Simulation summary

Co₃Ti₃Ge₂Si (P6̄, No. 174), -0.75% biaxial strain in the (10-10) plane by MACE-MPA-0 (machine-learned potential) => volume 13.5 Å³/atom
GaCsOSe (Pmm2, No. 25), at 1 GPa by PBEsol => lattice constant a 3.386 Å, lattice constant b 3.984 Å, lattice constant c 7.233 Å, density 5.064 g/cm³, mean distance to the nearest neighbour 2.275 Å, shortest distance from O to its first shell of neighbours 1.948 Å
NaPb3 (P4/mmm), -2.25% biaxial strain in the (110) plane by SevenNet-0 (machine-learned potential) => volume 29.7 Å³/atom; vs lab value: unstrained NaPb3 (Pm-3m): volume 28.93 Å³/atom (diffraction)
Pb₃Sn₂Si₃ (P3m1, No. 156) by PBEsol => formation energy 0.22 eV/atom
calcite-type gallium borate by PBEsol => static dielectric constant 10.6
Zr₂AlKO₆ (Amm2, No. 38), started as Cm by PBEsol => calculated band gap 3.25 eV
Pb₇S₆Se (C2/m, No. 12), +2% uniaxial strain along [001] by HSE06@PBE => calculated band gap 0.64 eV
cubic lead titanate (Pm3̄m, No. 221) by WC => volume 12.1 Å³/atom; vs lab value: PbTiO3 (P4mm): volume 12.67 Å³/atom (158 K, diffraction)
SnSi₄C₅ (R3m, No. 160) by LDA => formation energy 0.07 eV/atom
NbTaS₅ (I4mm, No. 107) by PBEsol => density of states within about 0.2 eV of the Fermi level 0.438 states/eV per atom
D022 Ni₃V, at 8 GPa by PBE => resistivity times mean free path, ρλ (in the basal plane) 11.63 10⁻¹⁶ Ω m², resistivity times mean free path, ρλ (along c) 11.83 10⁻¹⁶ Ω m²
Ni₂YSi₂ (I4/mmm, No. 139) by PET-MAD-S 1.6 (machine-learned potential) => bulk modulus 133 GPa
magnetite (Fe3O4) (Fd-3m), -1.2% uniaxial strain along [111] by PBE (remark: not the ground state; doubtful: the cells may be in different spin or electronic states, so their differences needn't come from the stated change) => volume 10.7 Å³/atom; vs lab value: unstrained Fe3O4 (Fd-3m): volume 10.57 Å³/atom (diffraction)
Ti₂ZrHfSi₄ (Pm, No. 6), +3% uniaxial strain along [001], other dimensions held by PBE => density of states within about 0.2 eV of the Fermi level 0.328 states/eV per atom, energy relative to the unstrained cell 9.392 meV/atom, uniaxial stress, positive in tension 6.113 GPa
CaTe3 (P4/mmm) by PBE (remark: doubtful: it includes the strain energy of another functional's geometry) => formation energy -0.75 eV/atom
Zn₄SSe₂Te (Pm, No. 6) by PBE => volume 24.1 Å³/atom
AlGaSeO₆ (P4̄2₁m, No. 113) by PET-MAD-S 1.6 (machine-learned potential) => shear modulus (Hill average) 134.9 GPa, Young's modulus (Hill average) 336.0 GPa, elastic constant C11 311.7 GPa, elastic constant C12 160.3 GPa, elastic constant C13 141.9 GPa, elastic constant C33 500.4 GPa
La2SSe2 (P-6m2) by PBE => elastic Debye temperature 158.3 K
SnHfO₄ (I4₁/a, No. 88), at 4 GPa by PBEsol => hole mass (harmonic mean over directions) 1.940 m_e
TiTaW2Mo4 (R-3m) by EAM (force field) => bulk modulus 247 GPa
NiPdCoFe₃ (Amm2, No. 38), +1.5% uniaxial strain along [001] by PBEsol => calculated band gap 0.00 eV
Zn2Cd2O3S (P4/mmm) by optB88-vdW (remark: doubtful) => density of states within about 0.2 eV of the Fermi level 0.108 states/eV per atom
Ge3Si3N8 (R3), +0.75% uniaxial strain along [0001] by PBE (remark: doubtful) => hole mass (harmonic mean over directions) 1.335 m_e
fcc silver by revPBE => density of states within about 0.2 eV of the Fermi level 0.274 states/eV per atom, mean Fermi velocity 13.93 10⁵ m/s